DFT results

* tetragonal Mn3 Sc1 Ti2 (P4/mmm): SevenNet-l3i5 (machine-learned potential) elastic tensor component C44 3.41 GPa, Poisson's ratio (Hill) 0.435
* Zn2SSe (I-42d): PET-OMat-S (machine-learned potential) elastic tensor component C44 42.35 GPa, Poisson's ratio (Hill) 0.286, vL (polycrystal) 4.727 km/s, transverse elastic wave velocity in the polycrystal 2.587 km/s, θD from elastic constants 307.3 K
* tetragonal Al1 La1 Mg1 Y1 (P4mm): PET-OMat-S (machine-learned potential) elastic tensor component C44 41.87 GPa, Poisson's ratio (Hill) 0.268, vL (polycrystal) 4.131 km/s, transverse elastic wave velocity in the polycrystal 2.325 km/s, θD from elastic constants 255.8 K
* tetragonal ordered TiMnNiGa₀.₅Al₀.₅ (P4̄m2): DFT (LDA) elastic tensor component C44 106.0 GPa, Poisson's ratio (Hill) 0.296, vL (polycrystal) 6.759 km/s, transverse elastic wave velocity in the polycrystal 3.640 km/s, θD from elastic constants 530.8 K
* tetragonal Mn3 Ni2 Pt2 Ru3 (P4mm): PET-OMat-S (machine-learned potential) (remark: not the ground state) elastic tensor component C44 101.5 GPa, Poisson's ratio (Hill) 0.308, vL (polycrystal) 5.022 km/s, transverse elastic wave velocity in the polycrystal 2.647 km/s, θD from elastic constants 369.4 K
* tetragonal Ge1 Pb1 S2 (P4/mmm): DFT-PBEsol elastic tensor component C44 23.74 GPa, Poisson's ratio (Hill) 0.250, vL (polycrystal) 4.306 km/s, transverse elastic wave velocity in the polycrystal 2.487 km/s, θD from elastic constants 290.2 K
* tetragonal Ba2 Nb1 O6 Zr1 (P4/mmm): SevenNet-l3i5 (machine-learned potential) elastic tensor component C44 62.42 GPa, Poisson's ratio (Hill) 0.292, vL (polycrystal) 6.373 km/s, transverse elastic wave velocity in the polycrystal 3.456 km/s, θD from elastic constants 467.1 K
* rhombohedral N3 Nb2 Ta1 (R32): DFT-PBEsol elastic tensor component C44 240.9 GPa, Poisson's ratio (Hill) 0.221, vL (polycrystal) 7.896 km/s, transverse elastic wave velocity in the polycrystal 4.726 km/s, θD from elastic constants 707.7 K
* tetragonal Co2 Fe9 Pt1 (P4/mmm): EAM (force field) elastic tensor component C44 127.2 GPa, Poisson's ratio (Hill) 0.319, vL (polycrystal) 5.598 km/s, transverse elastic wave velocity in the polycrystal 2.889 km/s, θD from elastic constants 426.5 K
* Ca2NiLi3Ga4 (P-4m2): MACE-MPA-0 (machine-learned potential) elastic tensor component C44 15.14 GPa, Poisson's ratio (Hill) 0.323, vL (polycrystal) 3.886 km/s, transverse elastic wave velocity in the polycrystal 1.988 km/s, θD from elastic constants 247.1 K
* Nb5TaC3N3 (P3m1): PET-OMat-S (machine-learned potential) elastic tensor component C44 130.6 GPa, Poisson's ratio (Hill) 0.264, vL (polycrystal) 7.592 km/s, transverse elastic wave velocity in the polycrystal 4.298 km/s, θD from elastic constants 632.2 K
* face-centered cubic metallic rhodium: DFT (LDA) elastic tensor component C44 228.1 GPa, Poisson's ratio (Hill) 0.264, vL (polycrystal) 6.726 km/s, transverse elastic wave velocity in the polycrystal 3.810 km/s, θD from elastic constants 532.0 K; vs experiment: C44 184 GPa (fcc, 300 K), Poisson's ratio 0.27, longitudinal speed of sound 6190 m/s (fcc, 293 K), transverse speed of sound 3.64 km/s (polycrystal), Debye temperature 480 K (fcc)
* hexagonal Na1 Sc1 Se2 (P6₃/mmc), on the lattice of NaScS2: PET-OMAD-S (machine-learned potential) elastic tensor component C44 35.09 GPa, Poisson's ratio (Hill) 0.324, vL (polycrystal) 5.011 km/s, transverse elastic wave velocity in the polycrystal 2.558 km/s, θD from elastic constants 315.0 K
* trigonal As3 B6 P1 Sb2 (P3m1): PET-OMat-S (machine-learned potential) elastic tensor component C44 95.17 GPa, Poisson's ratio (Hill) 0.165, Vickers hardness HV from an empirical formula 15.51 GPa, vL (polycrystal) 7.024 km/s, transverse elastic wave velocity in the polycrystal 4.451 km/s, θD from elastic constants 590.2 K
* tetragonal B1 Ga1 Sb2 (P4̄m2): DFT (r2SCAN) elastic tensor component C44 59.99 GPa, Poisson's ratio (Hill) 0.215, Vickers hardness HV from an empirical formula 7.701 GPa, vL (polycrystal) 4.924 km/s, transverse elastic wave velocity in the polycrystal 2.966 km/s, θD from elastic constants 342.4 K
* tetragonal C2 Ru1 U2 (I4/mmm): MACE-MPA-0 (machine-learned potential) elastic tensor component C44 1.77 GPa, Poisson's ratio (Hill) 0.433, vL (polycrystal) 4.032 km/s, transverse elastic wave velocity in the polycrystal 1.385 km/s, θD from elastic constants 191.4 K